Computed values

According to HSE06, the (100) surface of Sn4GeTe5 in I4 (9.8 Å film) has a computed band gap of 1.1 eV.

According to LAK, monoclinic IrAsTe in P21/c, #14 has a computed band gap of 0.4 eV.

According to r2SCAN, tetragonal Mn2IrCo2NiGa2 in P-4m2, #115 has a computed band gap of 0.0 eV.

At the HSE06 level, rhombohedral Ca4MgTe5(11-20) in R-3m, #166 (6.6 Å slab) shows a computed band gap of 1.6 eV.

At the HSE06 level, hexagonal LaNi2Ga(10-10) in P63/mmc, #194 (3.6 Å slab) shows a computed band gap of 0.0 eV.

According to PBEsol, tetragonal CrCo5Al4 in P4/mmm, #123 has a computed band gap of 0.0 eV.

In the lab, Pb2SnSe3 (alloy, Fm-3m) shows a band gap of 0.1 eV (film, doped, 2 K, infrared Landau-level magneto-spectroscopy). According to PBEsol, orthorhombic Pb2SnSe3(100) in Cmmm, #65 (9.1 Å slab) has a computed band gap of 0.2 eV.

At the mTASK level, tetragonal ReGaSi(110) in P4/nmm, #129 (6.7 Å slab) shows a computed band gap of 0.0 eV.

According to N12-SX, the (11-20) surface of layered LiRhO2 in R-3m (9.1 Å film) has a computed band gap of 1.1 eV.

At the HSE12 level, the (110) surface of Rb2OsF6 in Fm-3m (12.2 Å film) (remark: doubtful) shows a computed band gap of 2.5 eV.

At the HISS+SOC level, rhombohedral ordered Ca2NBr0.5I0.5 in R-3m, #166 shows a computed band gap of 3.6 eV.

According to HSE06, tetragonal Cu2NiAsS4(100) in I-42m, #121 (13.0 Å slab) has a computed band gap of 0.0 eV.

According to HSE06, a film with its surfaces parallel to the (10-10) planes of MgZrAl (~14 Å thick, indexed on the ordered crystal's axes, outermost Al replaced by In) has a computed band gap of 0.0 eV.

At the HSE06 level, orthorhombic La2Ir2Ni in Immm, #71 shows a computed band gap of 0.0 eV.

At the HSE06 level, triclinic ordered Al0.375Ga0.625P0.5As0.5 in P-1, #2 shows a computed band gap of 0.0 eV.

According to optB88-vdW, monoclinic AuInTe2(100) in P21, #4 (13.7 Å slab) has a computed band gap of 0.4 eV.